Simulation summary

LDA predicts that Tl$_{2}$PdF$_{6}$ (No. 225) (-1.5% [110] uniaxial strain) has a strain energy per atom of 0.353 meV atom⁻¹ and an applied uniaxial stress (σ > 0 for tension) of -0.402 GPa.
PBEsol predicts that Zn$_{2}$SrGe$_{2}$ (No. 164) has a ρ$_{ph}$(300 K) in the ab plane of 29.17 uOhm cm, a phonon-limited electrical resistivity ρ$_{c}$ at 300 K of 60.72 uOhm cm, a λ of 0.714 and a mean free path of electrons at 300 K of 4.382 nm. When Zn2SrGe2 (I4/mmm) is measured, the resistivity is 53.6 μΩ cm (single crystal, in the basal plane, 295 K, four-probe).
r²SCAN+D3(BJ) predicts that AuSeO$_{3}$ (No. 2) has a volume of 16.4 Å³/atom.
MS0 predicts that Ga$_{7}$P$_{3}$AsSb$_{3}$ (No. 160) (remark: doubtful: it includes the strain energy of another functional's geometry) has a formation energy per atom of -0.23 eV atom⁻¹.
HSE06 predicts that Hg$_{2}$SiSe$_{4}$ (No. 82) has a calculated E$_{g}$ of 1.60 eV.
PBEsol gives ZnMg$_{3}$KPAs$_{2}$ (No. 25) a wavenumber of the lowest-lying optical phonon at the Brillouin zone centre (negative if imaginary) of 24.92 cm-1.
PBEsol predicts that ZnAu$_{2}$GeSe$_{4}$ (No. 82) has a volume of 24.0 Å³/atom.
PBEsol predicts that AlZrHf (No. 194) has a volume of 19.6 Å³/atom.
r²SCAN gives Nb$_{3}$HfSe$_{6}$ (No. 148) a calculated E$_{g}$ of 0.70 eV.
HISS+SOC predicts that Hf4CN (Cmmm) has a calculated E$_{g}$ of 0.00 eV.
SCAN+rVV10 gives Y$_{4}$N$_{3}$ (No. 221) a near-Fermi-level density of states (DOS, window half-width ≈ 0.2 eV) of 0.362 states/eV per atom.
r²SCAN predicts that InAcTe$_{2}$ (No. 11) has a wavenumber of the lowest-lying optical phonon at the Brillouin zone centre (negative if imaginary) of 42.77 cm-1, an orientationally averaged electronic relative permittivity ε$_{r}$,∞ of 11.69 and a long-wavelength refractive index n$_{∞}$ averaged over polarisation directions of 3.419.
r²SCAN+rVV10 gives Sc3CoAl3Sn2 (P-62m) a volume of 18.8 Å³/atom.
r²SCAN gives Sr3CaCu2 (P4/mmm) a ρ(300 K) of 27.0 uOhm cm.
PBE0 gives ZnMg$_{3}$O$_{4}$ (No. 156) (+1.5% equibiaxial strain in (0001), other strain components zero) a calculated E$_{g}$^dir of 4.463 eV.
PBEsol predicts that TiSi$_{4}$TaC$_{6}$ (No. 156) ((10$\bar{1}$0) plane strained biaxially by +1.2%) (remark: doubtful) has a λ of 0.541 and a mean free path of electrons at 300 K of 2.883 nm.
HSE12s gives Sr2RuAlO6 (Fm-3m) (+1% biaxial strain in the (001) plane) (remark: not the ground state) a magnetization M of 0.30 μ_B/atom.
PET-OMat-S (machine-learned potential) predicts that ZrHf$_{2}$CN$_{2}$ (No. 107) has a G$_{Hill}$ of 154.8 GPa, an E$_{VRH}$ of 382.6 GPa, a stiffness matrix element C11 of 441.6 GPa, a stiffness matrix element C12 of 174.1 GPa, a stiffness matrix element C13 of 112.8 GPa and a stiffness matrix element C33 of 488.6 GPa.
PBEsol+D3(BJ) gives Li$_{2}$KRbSe$_{2}$ (No. 99) a Debye temperature from elastic constants of 242.8 K.
HSE06 gives AuCuPd$_{2}$Ba$_{4}$P$_{4}$ (No. 44) a volume of 24.4 Å³/atom.
PET-OMAD-S (machine-learned potential) gives Sn$_{2}$Pb$_{2}$Se$_{2}$TeS (No. 8) (+1.6% [010] uniaxial strain) a volume of 27.9 Å³/atom.
rVV10 gives PtTiSSe$_{3}$ (No. 156) a formation energy per atom of -0.78 eV atom⁻¹.
HSE06 predicts that Lu$_{2}$CN$_{2}$O$_{2}$ (No. 194) (in the unit cell of Y$_{2}$CN$_{2}$O$_{2}$) has a calculated E$_{g}$ of 5.02 eV.
optB88-vdW predicts that VAgBaNaSe$_{4}$ (No. 82) has a near-Fermi-level density of states (DOS, window half-width ≈ 0.2 eV) of 0.462 states/eV per atom, a spin polarization near the Fermi level of 99.95 % and a maximum local spin moment of 1.060 μB.
HSE03 predicts that CdScLaZn (No. 119) (in the unit cell of MgLaScCd) has a calculated E$_{g}$ of 0.00 eV.
PBEsol predicts that SiGeN2O (P1) (+1.5% biaxial strain in the (001) plane) has a calculated E$_{g}$^dir of 3.455 eV.
PBEsol predicts that B4PAsSb2 (R3m) has a bulk modulus B of 124 GPa.
r²SCAN predicts that CGeSi$_{4}$ (No. 44) (remark: without LO-TO splitting) has a highest-frequency Γ mode without LO–TO splitting of 595 cm-1.
PBEsol gives BiYRa$_{2}$O$_{6}$ (No. 12) a formation energy per atom of -2.46 eV atom⁻¹.
r²SCAN predicts that GaIn$_{5}$P$_{5}$As (No. 156) ((11$\bar{2}$0) plane strained biaxially by +1%) has a volume of 25.6 Å³/atom.
HSE06 predicts that InB$_{2}$P$_{2}$Sb (No. 156) has a stiffness matrix element C44 of 60.48 GPa, a Poisson's ratio (Hill) of 0.221, a Vickers hardness predicted by an empirical model of 10.15 GPa, a longitudinal wave velocity of the polycrystalline aggregate of 6.189 km s⁻¹, a transverse wave speed c$_{T}$ in a polycrystalline solid of 3.705 km s⁻¹ and a Debye temperature from elastic constants of 464.9 K.
r²SCAN predicts that LuScCs$_{2}$S$_{4}$ (No. 164) has a low-frequency dielectric constant of 12.9.